Computed values

CsAuC2 (P42/mmc); DFT-r2SCAN (remark: without LO-TO splitting); highest Γ-point phonon frequency: 2030 cm^-1; vs experiment: CsAuC2 (P4/mmm): highest zone-centre phonon = 1993 cm⁻¹ (powder, Raman)
monoclinic W4Nb3Mo intermetallic (Cm), (001) biaxial strain, ε = +0.75%; PET-MAD-S 1.6 (machine-learned potential) (remark: without LO-TO splitting); highest Γ-point phonon frequency: 226 cm^-1
rhombohedral BiAlO3, (11-20) biaxial strain, ε = +0.8%; DFT-r2SCAN (remark: without LO-TO splitting); highest Γ-point phonon frequency: 736 cm^-1
tetragonal ZrTiFe2 intermetallic (P4/mmm); DFT-HSE06 (remark: without LO-TO splitting); highest Γ-point phonon frequency: 361 cm^-1
trigonal ZrP2O6F2 (P-3m1), (0001) biaxial strain, ε = +3%; HSE06+D3(BJ) (remark: without LO-TO splitting); highest Γ-point phonon frequency: 1137 cm^-1
trigonal Cd2Hg2STe3 (P3m1); DFT (LDA) (remark: without LO-TO splitting); highest Γ-point phonon frequency: 268 cm^-1
tetragonal Nb3FeRh2 intermetallic (P4/mmm); HSE03 (remark: doubtful; without LO-TO splitting); highest Γ-point phonon frequency: 275 cm^-1
monoclinic KTlCu4Nb2S8 (Pm); DFT-HSE06 (remark: without LO-TO splitting); highest Γ-point phonon frequency: 456 cm^-1
trigonal strontium magnesium silver silicide (SrMgAg2Si2) (P-3m1); PET-OMAD-S (machine-learned potential) (remark: without LO-TO splitting); highest Γ-point phonon frequency: 265 cm^-1
trigonal ZrWS2Te2 (P3m1), under 4 GPa pressure; r2SCAN+rVV10 (remark: without LO-TO splitting); highest Γ-point phonon frequency: 391 cm^-1
tetragonal YZnSn2 intermetallic (P4/nmm); DFT (LDA) (remark: without LO-TO splitting); highest Γ-point phonon frequency: 199 cm^-1
orthorhombic Zr6Cr3Ir2Pt intermetallic (Cmmm); SevenNet-0 (machine-learned potential) (remark: without LO-TO splitting); highest Γ-point phonon frequency: 247 cm^-1